compound, space group, method, average volume per atom [A^3/atom], expt.
Na3CH2Cl3, Cmme, r²SCAN, 17.3, -
LaY2Cu3Si3, "P-6m2, no. 187", r²SCAN, 19.5, -
In2GaAs3, I-4m2, HSE06+D3, 25.5, -
CsPtGe3, "I4mm, no. 107", r2SCAN+rVV10, 22.6, -
ScIrB4, Immm, r²SCAN, 9.3, -
RbLiO, Cmce, optB86b-vdW, 16.3, RbLiO (Pnma): volume = 17.11 Å³/atom (diffraction)
Ag11Bi, "C2/m, no. 12", PBEsol, 17.8, -
La2Sb, "I4/mmm, no. 139", r2SCAN+rVV10, 32.5, volume = 32.32 Å³/atom (diffraction)
ScOsSi, "Pnma, no. 62", r²SCAN, 16.0, -
rocksalt HgTe, "Fm-3m, no. 225", PBE, 29.0, HgTe (F-43m): volume = 33.70 Å³/atom (diffraction)
wurtzite AlAs, P63mc, HSE06+D3, 22.1, AlAs (F-43m): volume = 22.67 Å³/atom (diffraction)
HgZr2TiS6, "P3m1, no. 156", r²SCAN, 23.9, -
KLaSiSe4, "P21, no. 4", r2SCAN+rVV10, 28.7, -
MgIn2Se4, I-4, r2SCAN+rVV10, 28.1, -
HfPtPb, Cmcm, r2SCAN+rVV10, 23.6, -
YNiP, P63/mmc, r²SCAN, 16.8, -
NbPSe, "Immm, no. 71", PBE, 17.6, volume = 17.15 Å³/atom (diffraction)
CrAsP, C2/m, r²SCAN, 14.1, -
LuBiO2Cl2, P4mm, r²SCAN, 17.4, -
hexagonal WC, "P-6m2, no. 187", r²SCAN, 10.4, "volume = 10.38 Å³/atom (300 K, diffraction)"
CaPd6Bi, "Pmma, no. 51", r²SCAN, 17.1, -
CuTcO4, P-43m, r2SCAN+rVV10, 12.7, -
Ti5N6, C2/m, r²SCAN, 10.0, -
Bi2O2S, "Pnnm, no. 58", r²SCAN, 18.1, -